First-principles data

Cu3PSe4 in Pmn21
functional: r2SCAN meta-GGA
unit cell dimension a: 7.676 angstrom
b: 6.668 angstrom
c-axis lattice parameter: 6.377 angstrom
observed: a = 7.697, b = 6.661, c = 6.381 Å (diffraction, on the paper's own axes)

ordered Ba0.75Ca0.25Te0.5Se0.5 in Cmmm
functional: HSE06 hybrid DFT
avg. distance from Te to its 6 NNs: 3.355 angstrom

Ru4Cu3Al7 in P4/mmm, Ga substituting for Al (site 3 of 4), 7.14% Ga
functional: HSE06 hybrid DFT
electronic DOS in a window of about ±0.4 eV centered on the Fermi energy: 0.212 states/eV per atom

In2Ga4Te3Se3 in Cm, sheet, 2 layers
functional: rev-vdW-DF2
remark: doubtful
conduction band minimum below the vacuum level: 4.51 eV

NiCo2Fe3 in P4mm
functional: DFT (PBEsol)
c13: 127.1 GPa
c33: 192.3 GPa
c44: 101.6 GPa
largest local magnetic moment (spin contribution): 2.429 Bohr magnetons
Voigt-Reuss-Hill Poisson ratio ν_VRH: 0.356
polycrystalline P-wave velocity: 5.149 km s⁻¹

MnCu4Se4 in I-42m
functional: PET-OMat-S (machine-learned potential)
G_VRH: 21.78 GPa
modulus of elasticity (Hill average): 58.46 GPa
c11: 81.47 GPa
c12: 48.47 GPa
c13: 52.24 GPa
c33: 87.67 GPa

Hf5ZrRu6 in Cmmm, neutral Hf vacancy (site 1 of 3), 36-atom cell, from the pure elements
functional: MACE-MPA-0 (machine-learned potential)
ΔE_f: 3.82 eV

wolframite-type ScTaO4 in P2/c, Hf substituting for Ta, 25% Hf
functional: HSE06 hybrid DFT
calculated largest eigenvalue gap in the neighborhood of the Fermi level: 4.877 eV
calculated occupied-unoccupied gap: 0.368 eV
net spin magnetisation per cell: 1 Bohr magnetons
largest local magnetic moment (spin contribution): 0.383 Bohr magnetons